Simulation summary

* Cd2Cs2Br3F3 in R-3m: DFT-PBEsol (remark: without LO-TO splitting) highest-frequency Γ mode without LO–TO splitting 318 cm^-1
* In4Sb3P in P-43m, -0.75% [110] uniaxial strain: MACE-MPA-0+D3(BJ) (machine-learned potential) (remark: without LO-TO splitting) highest-frequency Γ mode without LO–TO splitting 290 cm^-1
* indium gallium aluminum antimonide (InGaAl2Sb4) in Pm: PET-MAD-S 1.6 (machine-learned potential) (remark: without LO-TO splitting) highest-frequency Γ mode without LO–TO splitting 314 cm^-1
* VTaCN in P31m: PET-OMAD-S (machine-learned potential) (remark: without LO-TO splitting) highest-frequency Γ mode without LO–TO splitting 689 cm^-1
* 3C-SiC, P = 10 GPa: PW91 (remark: without LO-TO splitting) highest-frequency Γ mode without LO–TO splitting 813 cm^-1 [measured: SiC (3C (zinc blende), F-43m) at ambient pressure: highest zone-centre phonon 797.5 cm⁻¹ (292 K, FTIR reflectance)]
* niobium zirconium tantalum silicide (NbZrTa2Si8) in Amm2: MACE-MPA-0 (machine-learned potential) (remark: without LO-TO splitting) highest-frequency Γ mode without LO–TO splitting 413 cm^-1
* tetragonal TiPbO3 in P4mm, -1.5% (001) biaxial strain: DFT-PBEsol (remark: without LO-TO splitting) highest-frequency Γ mode without LO–TO splitting 706 cm^-1 [measured: unstrained TiPbO3 (tetragonal, P4mm): highest zone-centre phonon 794 cm⁻¹ (single crystal, A1(LO3) mode, Raman)]
* AlGaNAs in P-6m2: SevenNet-0 (machine-learned potential) (remark: doubtful: it relaxed to a cell whose proportions differ from the given one's by over 8%; without LO-TO splitting) highest-frequency Γ mode without LO–TO splitting 425 cm^-1
* hexagonal GaN, +2.4% strain along the [1-100] axis, no transverse cell relaxation: PET-OMAD-S (machine-learned potential) (remark: without LO-TO splitting) highest-frequency Γ mode without LO–TO splitting 657 cm^-1 [measured: unstrained GaN (P63mc): highest zone-centre phonon 692 cm⁻¹ (300 K, inelastic x-ray scattering)]
* Ga2CO in R-3m: MACE-MPA-0 (machine-learned potential) (remark: without LO-TO splitting) highest-frequency Γ mode without LO–TO splitting 377 cm^-1
* ScInO3 in Pm-3m: SevenNet-0 (machine-learned potential) (remark: without LO-TO splitting) highest-frequency Γ mode without LO–TO splitting 588 cm^-1
* intermetallic TaRu3 in Pm-3m: DFT-PBE (remark: without LO-TO splitting) highest-frequency Γ mode without LO–TO splitting 196 cm^-1
* lead strontium titanium oxide (PbSrTi2O6) in Amm2: DFT-PBEsol (remark: without LO-TO splitting) highest-frequency Γ mode without LO–TO splitting 720 cm^-1
* ZrO2 in P42/nmc, -3.6% biaxial strain in the (001) plane, other dimensions held: CHGNet 0.3.0 (machine-learned potential) (remark: without LO-TO splitting) highest-frequency Γ mode without LO–TO splitting 640 cm^-1 [measured: unstrained ZrO2 (tetragonal, P42/nmc): highest zone-centre phonon 648 cm⁻¹ (powder, Raman spectroscopy)]
* tetragonal LaOCl in P4/nmm: MACE-MPA-0 (machine-learned potential) (remark: without LO-TO splitting) highest-frequency Γ mode without LO–TO splitting 439 cm^-1
* orthorhombic perovskite NbRbO3: DFT-PBEsol (remark: without LO-TO splitting) highest-frequency Γ mode without LO–TO splitting 593 cm^-1
* titanium sulfide (TiS2) in P-3m1, +2.4% [1-100] uniaxial strain: DFT (LDA) (remark: without LO-TO splitting) highest-frequency Γ mode without LO–TO splitting 386 cm^-1
* CuBa2O2Cl in R-3m, -2% (0001) biaxial strain: DFT-PBEsol (remark: without LO-TO splitting) highest-frequency Γ mode without LO–TO splitting 648 cm^-1
* zinc nitride (Zn2N) in R-3m: DFT (LDA) (remark: without LO-TO splitting) highest-frequency Γ mode without LO–TO splitting 376 cm^-1
* indium sodium oxide (InNaO) in P4/mmm: SevenNet-l3i5 (machine-learned potential) (remark: without LO-TO splitting) highest-frequency Γ mode without LO–TO splitting 294 cm^-1
* zinc-blende CdS in F-43m, -1% biaxial strain in the (110) plane: DFT-PBEsol (remark: without LO-TO splitting) highest-frequency Γ mode without LO–TO splitting 240 cm^-1 [measured: CdS (F-43m): highest zone-centre phonon 246 cm⁻¹ (film, 4.1 nm, 100 K, in situ resonant Raman)]
* HfSSe in P3m1, under +4.5% shear between [1-100] and [0001]: SevenNet-l3i5+D3(BJ) (machine-learned potential) (remark: without LO-TO splitting) highest-frequency Γ mode without LO–TO splitting 318 cm^-1
* BN in P-6m2, +1.5% [11-20] uniaxial strain: GFN1-xTB (tight binding) (remark: without LO-TO splitting) highest-frequency Γ mode without LO–TO splitting 1236 cm^-1 [measured: unstrained BN (hexagonal, AA' stacking, P63/mmc): highest zone-centre phonon 1367 cm⁻¹ (infrared spectroscopy)]
* AlB2-type YB2, +1.6% (0001) biaxial strain: PET-OMat-S (machine-learned potential) (remark: without LO-TO splitting) highest-frequency Γ mode without LO–TO splitting 574 cm^-1